Calculated properties

HSEsol gives monoclinic AuKS2 (No. 12) a volume per atom of 27.1 A^3/atom.

r²SCAN gives GaCr4S8 (F-43m) a volume per atom of 18.5 A^3/atom.

GGA-PBE gives cubic AsNp (No. 221) a volume per atom of 21.5 A^3/atom. Experiment gives AsNp (Fm-3m) a volume of 24.67 Å³/atom (diffraction).

LAK gives MgP4 (P21/c) a volume per atom of 20.0 A^3/atom. In experiments on MgP4 (P21/c), the volume is 19.46 Å³/atom (diffraction).

r2SCAN+rVV10 predicts that trigonal ClOZr2 (No. 164) has a volume per atom of 16.7 A^3/atom.

r2SCAN+rVV10 predicts that tetragonal BrCa2Cl5Cs2 (No. 97) has a volume per atom of 31.6 A^3/atom.

HSE06+D3 gives LaSe2 (P21/c) a volume per atom of 24.8 A^3/atom.

rev-vdW-DF2 gives orthorhombic F6HNS2 (No. 44) a volume per atom of 15.6 A^3/atom.